{"compound": "Mo₂AlC MAX phase", "method": "DFT-r2SCAN", "volume [Å^3/atom]": 13.2}
{"compound": "beta-MgMoO₄", "space_group": "C2/m", "experiment": "volume = 13.23 Å³/atom (293 K, diffraction)", "method": "DFT-r2SCAN", "volume [Å^3/atom]": 13.3}